First-principles data

With PET-OMAD-S (machine-learned potential), we obtain for In2ZnSe4 (I-4, No. 82) (+2% biaxial strain in the (001) plane) a lowest optical phonon frequency at Γ (imaginary shown as negative) of 67.05 cm⁻¹.
Calculations on Al3PAs2 (Imm2, No. 44) with GFN1-xTB (tight binding) yield a lowest optical phonon frequency at Γ (imaginary shown as negative) of 67.69 cm⁻¹.
With r²SCAN, we obtain for GaP (R-3m) (+1% biaxial strain in the (11-20) plane, other dimensions held) a lowest optical phonon frequency at Γ (imaginary shown as negative) of 79.00 cm⁻¹, a mean electronic dielectric constant ε_∞ of 11.12 and a directionally averaged long-wavelength refractive index of 3.335. Experimentally, unstrained GaP (F-43m) has an electronic permittivity of 9.036 (300 K) and a refractive index of 3.3495 (at 600 nm, minimum deviation in a prism).
With MACE-MPA-0 (machine-learned potential), we obtain for Ti3SrBa2O9 (Pmm2, No. 25) (+2% uniaxial strain along [010], other dimensions held) a lowest optical phonon frequency at Γ (imaginary shown as negative) of -208.7 cm⁻¹.
Calculations on 2H delafossite AlCuO2 with CHGNet 0.3.0 (machine-learned potential) yield a lowest optical phonon frequency at Γ (imaginary shown as negative) of 59.08 cm⁻¹.
Calculations on Hf2Pb2N3F3 (Pmmm, No. 47) with SevenNet-l3i5 (machine-learned potential) yield a lowest optical phonon frequency at Γ (imaginary shown as negative) of -186.8 cm⁻¹.
With PET-MAD-S 1.6 (machine-learned potential), we obtain for AuCu3-type Sn3La (+2.25% uniaxial strain along [001]) a lowest optical phonon frequency at Γ (imaginary shown as negative) of 34.11 cm⁻¹.
With SevenNet-0 (machine-learned potential), we obtain for Ti2SnO6 (C222, No. 21) a lowest optical phonon frequency at Γ (imaginary shown as negative) of -47.01 cm⁻¹.
Calculations on PbSb2S2Te2 (R-3m, No. 166) with LDA yield a lowest optical phonon frequency at Γ (imaginary shown as negative) of 39.69 cm⁻¹.
With PBE+D3(BJ), we obtain for In4Se3S (P3m1) a lowest optical phonon frequency at Γ (imaginary shown as negative) of 18.09 cm⁻¹.
With SevenNet-l3i5 (machine-learned potential), we obtain for Al5GaN6 (P31m, No. 157) a lowest optical phonon frequency at Γ (imaginary shown as negative) of 200.6 cm⁻¹.
With GFN1-xTB (tight binding), we obtain for W2Mo2S7Se (P3m1) (remark: doubtful: it relaxed to a cell whose proportions differ from the given one's by over 8%) a lowest optical phonon frequency at Γ (imaginary shown as negative) of 13.97 cm⁻¹.
Calculations on GaAl3Sb4 (Cm) with PBEsol yield a lowest optical phonon frequency at Γ (imaginary shown as negative) of 44.88 cm⁻¹.
With r²SCAN, we obtain for Al2Mo (P4/mmm, No. 123) (+0.75% biaxial strain in the (001) plane) a lowest optical phonon frequency at Γ (imaginary shown as negative) of 162.0 cm⁻¹.
With rev-vdW-DF2, we obtain for ZnSn3O4 (P4mm) a lowest optical phonon frequency at Γ (imaginary shown as negative) of 30.01 cm⁻¹.
Calculations on Ta2LiNaO6 (R3, No. 146) with MACE-MPA-0 (machine-learned potential) yield a lowest optical phonon frequency at Γ (imaginary shown as negative) of 122.6 cm⁻¹.